DFT results

- SrAu4Zn [P-6m2], (20-21) surface: DFT (r2SCAN) E_surf 0.79 J/m2
- Rb2Co2PtTe6 [P-31m]: DFT (r2SCAN) clamped-ion permittivity ε_∞ computed with the r2SCAN functional 12.69
- CuO [P6222]: r2SCAN+U atomic volume 9.8 Å³ per atom; vs expt.: CuO (C2/c): volume = 10.13 Å³/atom (diffraction)
- PaOsSb3 [Pbcm]: DFT (r2SCAN) atomic volume 23.6 Å³ per atom